{"compound": "β-OPb", "method": "HSE06", "theoretical E_g (direct) [eV]": 3.263, "experimental value": "OPb (P4/nmm): smallest direct gap 2.84 eV (300 K, optical absorption)"}